How well do first-principles methods describe CuSe2 (Pa-3)?

### Superconducting temperature
| source | value | notes |
|---|---|---|
| r2SCAN, by McMillan's formula | 2.3 K | calculated |
| anisotropic Eliashberg theory in PBEsol | 3.1 K | calculated |
| r²SCAN | 2 K | calculated |
| anisotropic Eliashberg theory in r2SCAN | 2.1 K | calculated |
| isotropic Eliashberg theory in PBEsol | 2.9 K | calculated |
| r2SCAN, by Allen and Dynes formula | 2.3 K | calculated |
| isotropic Eliashberg theory in r2SCAN | 2 K | calculated |
| expt. | 2.4 K | by resistivity and specific heat, on a single crystal |